First-principles data

Crystal	Symmetry	Method	Remark	Result	experiment
Rb$_{2}$LiDyBr$_{6}$	No. 225	r2SCAN+rVV10	4f levels left out	calculated least direct gap 4.68 eV	-
BaCo$_{2}$N$_{2}$	No. 140	DFT-PBE	-	density 5.61 g/cm³; energy above competing phases -57 meV/atom; cohesive energy 4.87 eV/atom; states at Fermi level 0.22 per eV per atom	-
MgCN$_{2}$	No. 62	DFT (r2SCAN)	-	magnetic moment 0.0 μB per atom	-
YRh3Ga2	P-3m1	DFT (r2SCAN)	-	shear modulus 46.8 GPa; Young's modulus 126 GPa	-
Rb$_{2}$TaBr$_{4}$F$_{2}$	No. 12	r2SCAN+rVV10	-	magnetic moment 0.0 μB per atom	-
B2 LaHg	-	DFT (r2SCAN)	-	density 9.53 g/cm³; energy above competing phases -36 meV/atom; cohesive energy 2.78 eV/atom; states at Fermi level 1.06 per eV per atom	-
Li$_{3}$Ni$_{2}$Al$_{3}$O$_{8}$	No. 166	DFT (r2SCAN)	-	largest atomic moment 1.55 μB; magnetisation 0.00 T	-
Cs$_{2}$O	No. 225	r2SCAN+rVV10	-	density 5.20 g/cm³; cohesive energy 2.60 eV/atom	Cs2O (R-3m): density 4.68 g/cm³, cohesive energy 2.58 eV per atom (heats of formation)
Ca$_{4}$FeO$_{5}$	No. 166	r2SCAN+U	-	volume 13 Å³ per atom	-
SnP$_{2}$Se$_{2}$S$_{4}$	No. 1	rev-vdW-DF2	-	volume 24 Å³ per atom	-
Co8Al	I4/mmm	DFT (r2SCAN)	-	formation energy -0.1 eV per atom	-
NaBeN	Cmce	DFT (r2SCAN)	-	volume 11 Å³ per atom	-
K$_{3}$AuO$_{2}$	No. 58	hybrid DFT (HSE06)	-	calculated least direct gap 3.20 eV; density 4.23 g/cm³; energy above competing phases -94 meV/atom	-
LaCo$_{5}$As$_{3}$	No. 63	DFT (r2SCAN)	-	volume 15 Å³ per atom	-
BaYAgS$_{3}$	No. 12	r2SCAN+rVV10	-	formation energy -1.9 eV per atom	-
Y$_{2}$Mn$_{3}$P$_{2}$O$_{2}$	No. 63	r2SCAN+rVV10	-	density 5.12 g/cm³; energy above competing phases 41 meV/atom; cohesive energy 5.49 eV/atom; states at Fermi level 0.17 per eV per atom	-
MgZrF$_{6}$	No. 225	PBE0	-	calculated band gap 10.0 eV	-
Cs3Al4Rh2F21	C2221	r2SCAN+rVV10	-	magnetic moment 0.0 μB per atom	-
Ca$_{3}$Fe$_{2}$O$_{5}$	No. 1	r2SCAN+U	-	volume 12 Å³ per atom	-
KFeRuO4	I-4	DFT-PBE	-	density 3.44 g/cm³; energy above competing phases 181 meV/atom; cohesive energy 4.71 eV/atom; states at Fermi level 0.12 per eV per atom	-
Na$_{2}$S$_{2}$O$_{8}$	No. 2	DFT (r2SCAN)	-	volume 13 Å³ per atom	volume 12.66 Å³/atom (150 K, diffraction)
Y$_{2}$Co$_{15}$Ga$_{2}$	No. 166	DFT (r2SCAN)	-	volume 13 Å³ per atom	-
(C$_{4}$H$_{6}$O$_{2}$)(Br$_{2}$)	No. 14	r2SCAN+D4	-	density 2.00 g/cm³; energy above competing phases 281 meV/atom	-
InHfSe3	P-3m1	hybrid DFT (HSE06)	-	calculated least direct gap 2.05 eV	-